First-principles data

LiTlTe in #63
functional: r2SCAN+rVV10
computed band gap: 1.09 eV

LaAsS in #62, start: r²SCAN
functional: GW (G₀W₀@r2SCAN)
computed band gap: 0.86 eV

Sr2MgGe2 in #127, no spin
functional: r²SCAN
computed band gap: 0.00 eV

Sr2SiS4 in #40
functional: r²SCAN
computed band gap: 3.80 eV
experimental value: Sr2SiS4 (monoclinic P21/m): band gap 4.35 eV (powder, diffuse reflectance)

Ta4VC5 in C2/m, no spin
functional: r2SCAN+rVV10
computed band gap: 0.00 eV

AgVWO6 in #8
functional: r²SCAN
computed band gap: 1.44 eV

AuTlAs in #64
functional: HSE
computed band gap: 0.00 eV

metavariscite (AlPO4·2H2O)
functional: r2SCAN+rVV10
computed band gap: 6.30 eV

Pb2TeO2F4 in #12
functional: HSE
computed band gap: 3.61 eV

In2ZrBr6 in Fm-3m
functional: HSEsol
computed band gap: 3.30 eV

Hf3N3SeCl in #166
functional: HSE
computed band gap: 1.64 eV

SmSF in #129
functional: HSE
remark: 4f levels left out
computed band gap: 2.06 eV
experimental value: band gap 2.53 eV (optical absorption edge)